Calculated properties

crystal & symmetry & case & method & result & observed \\
\hline
Sn3Si2 & R3m & +1.6% uniaxial strain along [11-20] & r2SCAN & length of lattice vector a 4.330 angstrom; length of lattice vector c 52.89 angstrom; ρ 4.731 g/cm³; average nearest-neighbor distance ⟨dNN⟩ 2.576 angstrom; shortest Sn–X distance (X in the first shell) 2.592 angstrom; distance from tin to the furthest atom in its first coordination sphere 2.847 angstrom & - \\
ZrCrSi4C6 & Pmm2 & -1% uniaxial strain along [001] & r2SCAN & length of lattice vector a 3.168 angstrom; cell parameter along the b axis 3.177 angstrom; length of lattice vector c 13.56 angstrom; ρ 3.987 g/cm³; average nearest-neighbor distance ⟨dNN⟩ 1.921 angstrom; shortest Cr–X distance (X in the first shell) 1.908 angstrom & - \\
AlKSiO4 & No. 82 & -0.5% biaxial strain in the (001) plane & HSE06 & length of lattice vector a 5.312 angstrom; length of lattice vector c 7.651 angstrom; ρ 2.433 g/cm³; average nearest-neighbor distance ⟨dNN⟩ 1.803 angstrom; shortest K–X distance (X in the first shell) 2.793 angstrom; distance from potassium to the furthest atom in its first coordination sphere 2.793 angstrom & unstrained AlKSiO4 (kaliophyllite): density = 2.61 g/cm³ \\
H8TiN2F6 & No. 164 & - & HSE06+D3 & length of lattice vector a 5.929 angstrom; length of lattice vector c 4.658 angstrom; ρ 2.318 g/cm³; average nearest-neighbor distance ⟨dNN⟩ 1.370 angstrom; shortest F–X distance (X in the first shell) 1.870 angstrom & a = 5.92, c = 4.702 Å (diffraction) \\
Pb3ZnLa5 & No. 193 & +1.6% biaxial strain in the (0001) plane & r2SCAN & length of lattice vector a 9.980 angstrom; length of lattice vector c 6.882 angstrom; ρ 7.729 g/cm³; average nearest-neighbor distance ⟨dNN⟩ 3.288 angstrom; shortest Pb–X distance (X in the first shell) 3.342 angstrom; distance from lead to the furthest atom in its first coordination sphere 3.608 angstrom & - \\
C3H20N4O10 & Fmm2 & - & r²SCAN+D3(BJ) & length of lattice vector a 6.975 angstrom; cell parameter along the b axis 15.76 angstrom; length of lattice vector c 10.49 angstrom; ρ 1.568 g/cm³; average nearest-neighbor distance ⟨dNN⟩ 1.091 angstrom; shortest O–X distance (X in the first shell) 0.976 angstrom & a = 7.192, b = 15.891, c = 10.491 Å (diffraction, on the paper's own axes) \\
Al3Cu2 & No. 164 & - & r2SCAN & length of lattice vector a 4.098 angstrom; length of lattice vector c 4.990 angstrom; ρ 4.759 g/cm³; average nearest-neighbor distance ⟨dNN⟩ 2.456 angstrom; shortest Al–X distance (X in the first shell) 2.446 angstrom; distance from aluminum to the furthest atom in its first coordination sphere 2.941 angstrom & a = 4.106, c = 5.094 Å (τ3) \\
AlB7N8 & No. 44 & - & r²SCAN+D3(BJ) & length of lattice vector a 2.569 angstrom; cell parameter along the b axis 26.62 angstrom; length of lattice vector c 4.516 angstrom; ρ 2.309 g/cm³; average nearest-neighbor distance ⟨dNN⟩ 1.472 angstrom & - \\